First-principles data

Cd1 Pb3 Te4 in R-3m | GW (G0W0 from r2SCAN) | computed direct band gap: 1.197 eV
Ta2Co3NiSi6 in R3m, at 9 GPa | DFT (PBEsol) | atomic volume: 13.1 Å3/atom
Ca2 Ge3 Mg1 Pt4 in P-4m2 | hybrid DFT (HSE06) (remark: doubtful: it includes the strain energy of another functional's geometry) | enthalpy of formation: -0.90 eV atom⁻¹
Ca1 Co4 Mg1 in F-43m | SevenNet-0 (machine-learned potential) | longitudinal wave velocity of the polycrystalline aggregate: 4.827 km s⁻¹ | polycrystalline transverse sound velocity: 2.155 km s⁻¹ | Debye temperature (elastic): 297.4 K
ordered Mg0.25Cd0.75Te in I-42m, under biaxial strain of -0.75% in the (110) plane | DFT (PBEsol) | atomic volume: 33.7 Å3/atom
RbIF in I4/mmm, on the lattice of CsIF | PET-MAD-S 1.6 (machine-learned potential) | C11: 16.39 GPa | C12: -0.91 GPa | C13: 7.41 GPa | C33: 49.39 GPa | C44: 0.15 GPa
CoRhAs2 in P21/m | PET-OMat-S (machine-learned potential) | enthalpy of formation: -0.37 eV atom⁻¹
Bi2 O6 Sn1 Sr1 in R3, under biaxial strain of -2.4% in the (10-10) plane | DFT (r2SCAN) | computed direct band gap: 3.385 eV
WO3 in Pbcn, +3.6% uniaxial strain along [001], other dimensions held | DFT (PBEsol) (remark: doubtful: the cell isn't fully relaxed) | orientationally averaged effective hole mass (harmonic average): 1.702 m_0 | strain energy E_s: 4.774 meV atom⁻¹ | axial stress under uniaxial loading (tensile positive): 3.561 GPa
Ag1 C2 Cs1 in P42/mmc | DFT (PBEsol) | enthalpy of formation: 0.42 eV atom⁻¹
Mg2Ni2Si3 in C2/m, +1% uniaxial strain along [100] | PET-OMAD-S (machine-learned potential) | atomic volume: 14.0 Å3/atom
Mn7Sn in I4/mmm | DFT (PBEsol) (remark: not the ground state; doubtful) | polycrystalline transverse sound velocity: 3.248 km s⁻¹ | Debye temperature (elastic): 470.8 K
Ga2 S2 Se3 Zn2 in P-3m1 | PET-MAD-S 1.6+D3(BJ) (machine-learned potential) | bulk modulus B: 45 GPa
Al1 Cl1 S1 in R3m, uniaxial strain ε = +1.6% along [11-20] | DD-r2SCANH | strong optical absorption onset E_onset at 10 μm⁻¹: 7.407 eV | optical reflectivity at a wavelength of 589 nm: 9.027 % | refractive index at 589 nm: 1.859 | optical extinction coefficient at a wavelength of 589 nm: 0.000 | refractive index at 193 nm: 2.282 | optical extinction coefficient at a wavelength of 193 nm: 0.012
Cd1 Li2 S2 Se2 Si1 in Pc | DFT (r2SCAN) | electron band mass: 0.24 m_0
Fe5Co2Sn in I4/mmm | DFT (r2SCAN) | enthalpy of formation: -0.02 eV atom⁻¹
La3Au3AsP2H3 in R3 | DFT (r2SCAN) | C13: 49.92 GPa | C33: 114.2 GPa | C44: 51.76 GPa | Poisson's ratio ν_H in the Hill approximation: 0.268 | longitudinal wave velocity of the polycrystalline aggregate: 4.153 km s⁻¹ | polycrystalline transverse sound velocity: 2.340 km s⁻¹
Co1 Ni3 Sn2 in P-3m1, under biaxial strain of -1.2% in the (0001) plane | HISS | computed E_g: 0.00 eV
Pd1 Pt1 V1 in Fddd | DFT-LDA (remark: doubtful: it includes the strain energy of another functional's geometry) | enthalpy of formation: -0.46 eV atom⁻¹
B2 Co9 Ge4 in I-42m | DFT (r2SCAN) | atomic volume: 10.7 Å3/atom
Al1 Cl6 Co1 in C2/m | optB88-vdW | atomic volume: 20.7 Å3/atom
BaYCrNiO5 in P4mm | hybrid DFT (HSE06) (remark: doubtful: it includes the strain energy of another functional's geometry) | enthalpy of formation: -2.55 eV atom⁻¹
tetragonal pentamolybdenum trisilicide, under an applied pressure of 2 GPa | MACE-MPA-0 (machine-learned potential) | atomic volume: 14.2 Å3/atom; vs experiment: Mo5Si3 (I4/mcm) at ambient pressure: volume 14.17 Å³/atom (diffraction)
VNbWRu3 in P4mm | DFT (r2SCAN) | unit-cell edge length a: 2.917 Å | lattice parameter c: 10.38 Å | ρ_calc: 11.86 g/cm3 | average nearest-neighbour interatomic distance: 2.619 Å | minimum first-shell coordination distance d_min of Ru: 2.501 Å | maximum first-shell bond length around ruthenium: 2.937 Å
Co1 Nb1 Ta1 in P4/nbm | DFT (r2SCAN) | enthalpy of formation: -0.15 eV atom⁻¹
La1 Se4 Sr3 in Cmmm | MACE-MPA-0 (machine-learned potential) (remark: without LO-TO splitting) | maximum zone-center phonon frequency (no LO-TO splitting): 151 cm^-1
C3H3IN2O3 in P21/m, under an applied pressure of 1.5 GPa | MACE-MPA-0+D3(BJ) (machine-learned potential) | atomic volume: 12.9 Å3/atom
Ca1 Fe2 O5 Y1 in P4/mmm, fixed BaYFe2O5 cell | hybrid DFT (HSE06) | computed E_g: 0.00 eV
Fe2 P2 U1 in P4/nmm, under biaxial strain of +1.5% in the (001) plane | DFT (r2SCAN) (remark: doubtful) | computed E_g: 0.00 eV
Fe3 Hf1 P2 Ti1 in R3m | DFT (PBEsol) | optical extinction coefficient at a wavelength of 193 nm: 2.404
gold (Au) | WC | density of states within about 0.2 eV of the Fermi energy: 0.279 states/eV per atom | average v_F: 13.73 10⁵ m/s | Hill shear modulus: 25.31 GPa | polycrystalline Young's modulus (Hill): 72.25 GPa | C11: 180.4 GPa | C12: 158.4 GPa; vs experiment: shear modulus 28 GPa (fcc, 293 K), Young's modulus 78.5 GPa (300 K), C11 192.3 GPa (fcc, 300 K), C12 163.1 GPa (fcc, 300 K)
ZnHgTe2 in P21/m | rev-vdW-DF2 | bulk modulus B: 21 GPa